* NbSSe in P-6m2, uniaxial strain ε = -1.5% along [0001]: PBE+D3(BJ) atomic volume 19.1 Å³ per atom
* Co2CdZnO4 in Cm: PET-OMat-S (machine-learned potential) (remark: not the ground state) atomic volume 13.4 Å³ per atom
* BaFe2S3 in Cmcm: DFT (PBE) (remark: doubtful) atomic volume 20.2 Å³ per atom [expt.: volume 21.70 Å³/atom (diffraction)]
* KLaSn2O6 in Pmm2: DFT (r2SCAN) atomic volume 13.4 Å³ per atom
* fcc rhodium: PW91 atomic volume 14.2 Å³ per atom [expt.: volume 13.75 Å³/atom (diffraction)]
* Cd3Sc2O6 in R3m: SevenNet-0 (machine-learned potential) atomic volume 14.9 Å³ per atom
* VPtTe4 in C2/m: PBE+D3(BJ) atomic volume 24.5 Å³ per atom
* CaZnO2 in P-4m2: DFT (PBE) atomic volume 14.9 Å³ per atom
* Na2TaNbO6 in R3, +0.75% isotropic strain within the (0001) plane: PET-OMat-S (machine-learned potential) atomic volume 13.6 Å³ per atom
* β-mercury sulfide: DFT (PBE) atomic volume 27.1 Å³ per atom [expt.: volume 25.05 Å³/atom (diffraction)]
* Ga3AgSn in R3m: DFT (PBEsol) atomic volume 19.4 Å³ per atom
* zinc silicon nitride in P3m1: TPSS atomic volume 10.6 Å³ per atom